Simulation summary

perovskite SmVO$_3$; r2SCAN+U; mean atomic volume 12 Å3/atom [expt.: SmVO3 (Pm-3m): volume 11.77 Å³/atom (diffraction)]